Calculated properties

Formula  Space group  Case  experiment  Functional  Remark  Result
Ga3Co8Mn4Ge  R-3m, rhombohedral  -  -  r2SCAN  -  compression modulus 198 GPa
A15 trimolybdenum silicide  Pm-3n, cubic  -  -  r2SCAN  +2.39 eV on another face  difference in adsorption energies (H minus S) at the r²SCAN level 1.77 eV
La2NiGaSi2  Pmm2  -  -  r2SCAN  -  modulus of elasticity in shear 50 GPa; elastic modulus 125 GPa
ZrK2Te3  P21/c, monoclinic  -  -  HSE06  -  computed direct gap Eg^dir 0.73 eV
NbSn11Ba4O16  Pm, monoclinic  (10-2) surface plane  -  r2SCAN  -  E_surf 0.42 J/m²
GaNiU  P-62m, hexagonal  -  volume 17.32 Å³/atom (diffraction)  r2SCAN  -  volume per atom 17.3 Å^3/atom
Ta4Ga2N  Pbam  (010) surface  -  r2SCAN+rVV10  -  vacuum work function 4.24 eV
Sc6Te5S  C2/m  (10-1) surface  -  r2SCAN  -  r2SCAN molecular adsorption energy of H2 -0.17 eV
HgAg2SiSe4  I-42m, tetragonal  -  -  TASK  -  computed band gap 0.79 eV
Pt6TiSm  P4/mmm, tetragonal  -  -  r2SCAN  -  modulus of elasticity in shear 84 GPa; elastic modulus 222 GPa
Co3Fe2Th  Cmmm, orthorhombic  (110) surface plane  -  r2SCAN  -  E_surf 1.78 J/m²
strontium selenite (SrSeO3)  Pnma, orthorhombic  -  -  r2SCAN  -  compression modulus 56 GPa
eitelite Na2MgC2O6  -  -  -  r2SCAN+rVV10  -  formation energy per atom -2.08 eV per atom
Bi2CoTb6  P-62m, hexagonal  (10-10) surface plane  -  r2SCAN  -  E_surf 0.84 J/m²
MgZn2-type Al2Hf  -  -  -  r2SCAN  -  volume per atom 17.0 Å^3/atom
NiTeO4  P21/c, monoclinic  -  -  HSE06  -  computed direct gap Eg^dir 2.58 eV
Y2NS  R-3m  -  -  r2SCAN  -  computed band gap 0.00 eV
LiBaSb  P63/mmc  (20-21) surface  -  r2SCAN  may be polar  E_surf 0.62 J/m²
aluminum monosulfide (AlS)  R3m, rhombohedral  -  -  r2SCAN+D4  -  net magnetic moment μ 0.00 μB per atom
Ga7Mg16Ag8SbTe32  I-42m, tetragonal  no spin  -  HSEsol  -  volume per atom 31.7 Å^3/atom
LaLiAs  P-6m2, hexagonal  -  -  r2SCAN+rVV10  -  compression modulus 64 GPa
CaBaO2  R-3m, rhombohedral  -  -  r2SCAN  -  net magnetic moment μ 0.00 μB per atom
Cu8Ti15SbO40  P1  -  -  HSE06  -  ρ_calc 4.83 g/cm³; formation energy ΔEcp relative to the most competing phases 67 meV per atom
Ni4SrO8  R-3m, rhombohedral  -  -  r2SCAN+U  -  lowest zone-center optical phonon frequency 93 1/cm